{"compound": "hexagonal La5Au3", "space_group": "P63/mcm, no. 193", "method": "r2SCAN", "mean Bader basin volume (La) [Å³]": 27.3, "mean Bader basin volume (Au) [Å³]": 34.8}
{"compound": "monoclinic K2Cu3Zn(PO4)3F", "space_group": "P21/m, no. 11", "method": "r2SCAN", "volume [Å³ per atom]": 12.6, "expt.": "volume = 12.63 Å³/atom (293 K, diffraction)"}
{"compound": "monoclinic Ag7Zn4Al", "space_group": "C2/m, no. 12", "method": "r2SCAN", "reflectance (450 nm) [%]": 62, "reflectance (550 nm) [%]": 67, "reflectance (633 nm) [%]": 73, "reflectance (650 nm) [%]": 75}
{"compound": "Ag2PS3", "space_group": "P212121", "method": "r2SCAN", "bulk modulus [GPa]": 35}
{"compound": "SmPd3S4", "space_group": "Pm-3n", "method": "r2SCAN", "plasma frequency [eV]": 2.35, "rms Fermi velocity [×10⁵ m/s]": 2.85, "resistivity times mean free path [×10⁻¹⁶ Ω m²]": 29.2}
{"compound": "trigonal RaSr2As2", "space_group": "P-3m1, no. 164", "method": "r2SCAN+rVV10", "nearest neighbours (Sr–As) [Å]": 3.09, "nearest neighbours (Ra–As) [Å]": 3.60}
{"compound": "C19H12CoN4O4", "space_group": "Cc", "method": "r2SCAN+rVV10", "hole mass within layers [m_e]": 32, "hole density of states mass [m_e]": 11, "effective density of valence states at 300 K [per cm³]": 8.6e+20, "distance to the next valence band of its spin [eV]": 0.00, "distance to the valence top of the other spin [eV]": 0.09}
{"compound": "monoclinic TeS2O8", "space_group": "C2/m, no. 12", "method": "r2SCAN+rVV10 shifted to the HSE06 gap", "refractive index at 589 nm (along b)": 1.82, "refractive index at 589 nm (at 44° from c)": 2.05, "refractive index at 589 nm (at 31° from a)": 2.22}
{"compound": "C12H12Cl2CuN4O10", "space_group": "P-1", "method": "r2SCAN+rVV10", "elastic constant (C44) [GPa]": 9.5, "elastic constant (C55) [GPa]": 9.6, "elastic constant (C66) [GPa]": 8.8, "elastic constant (C14) [GPa]": -0.6, "elastic constant (C15) [GPa]": -4.5, "elastic constant (C16) [GPa]": -2.1}
{"compound": "tetragonal NbRuPd2", "space_group": "P4/mmm, no. 123", "method": "r2SCAN", "energy of formation [eV per atom]": -0.30}
{"compound": "BaAsN", "space_group": "C2/m", "method": "r2SCAN+rVV10", "absorption of a small sphere in water (400 to 700 nm) [μm²/μm³]": 11, "absorption of a small sphere in water (700 to 1350 nm) [μm²/μm³]": 6.0}
{"compound": "C15H9Br3N2O2", "space_group": "P1", "method": "r2SCAN+rVV10", "electrons per atom (filled shells, N 2p)": 3.5, "band centre from the valence band top (filled shells, N 2p) [eV]": -5.39, "electrons per atom (filled shells, Br 4p)": 5.0, "band centre from the valence band top (filled shells, Br 4p) [eV]": -2.46}
{"compound": "monoclinic VRuPt3", "space_group": "C2/m, no. 12", "method": "r2SCAN", "volume [Å³ per atom]": 14.4}
{"compound": "Na3AcNp2Te6", "space_group": "C2/m", "method": "r2SCAN+rVV10", "sizes of spin moments (with spin-orbit coupling, Np) [μB]": 3.72, "net spin moment (with spin-orbit coupling) [μB per formula unit]": 7.77}
{"compound": "Bi3B6O14", "space_group": "P1", "method": "r2SCAN", "elastic constant (C45) [GPa]": -4.0, "elastic constant (C46) [GPa]": -3.4, "elastic constant (C56) [GPa]": -5.1}
{"compound": "orthorhombic Ca4Au3In", "space_group": "Pmmm, no. 47", "method": "r2SCAN", "states at Fermi level with spin-orbit coupling [per eV per atom]": 0.44}
{"compound": "monoclinic C19H17ClO", "space_group": "P21, no. 4", "method": "r2SCAN+rVV10", "mean Bader basin volume (C) [Å³]": 10.9, "mean Bader basin volume (H) [Å³]": 6.7, "mean Bader basin volume (O) [Å³]": 14.8, "mean Bader basin volume (Cl) [Å³]": 32.1}
{"compound": "Sr2PdO4", "space_group": "Pbam", "method": "r2SCAN", "bulk over shear modulus": 2.05, "longitudinal sound speed [km/s]": 5.47, "transverse sound speed [km/s]": 2.97, "mean sound speed [km/s]": 3.32, "Debye temperature [K]": 408, "minimum lattice thermal conductivity [W/(m K)]": 1.1}
{"compound": "rhombohedral La2MgAlO6", "space_group": "R-3, no. 148", "method": "r2SCAN", "Curie temperature [K]": 155, "mean field temperature [K]": 195, "Curie Weiss temperature [K]": 195, "magnon bandwidth [meV]": 840}
{"compound": "tetragonal SrAgBi2", "space_group": "I4/mmm, no. 139", "method": "r2SCAN+rVV10", "elastic constant (C11) [GPa]": 74.3, "elastic constant (C12) [GPa]": 34.8, "elastic constant (C13) [GPa]": 31.4, "elastic constant (C33) [GPa]": 42.2, "elastic constant (C44) [GPa]": 14.9, "elastic constant (C66) [GPa]": 29.6}
{"compound": "rhombohedral Hf4AuC2N", "space_group": "R-3m, no. 166", "method": "r2SCAN", "reflectance (450 nm) [%]": 43, "reflectance (550 nm) [%]": 42, "reflectance (633 nm) [%]": 42, "reflectance (650 nm) [%]": 45}
{"compound": "tetragonal LuPt2Si2", "space_group": "I4/mmm, no. 139", "method": "r2SCAN", "absorption of a small sphere in water (400 to 700 nm) [μm²/μm³]": 21, "absorption of a small sphere in water (700 to 1350 nm) [μm²/μm³]": 5.8}
{"compound": "triclinic C38H34N6", "space_group": "P-1, no. 2", "method": "HSE06", "theoretical band gap [eV]": 2.00}
{"compound": "orthorhombic Cd3Zn2TeSe4", "space_group": "Imm2, no. 44", "method": "r2SCAN+rVV10", "mean electron mass [electron masses]": 0.11}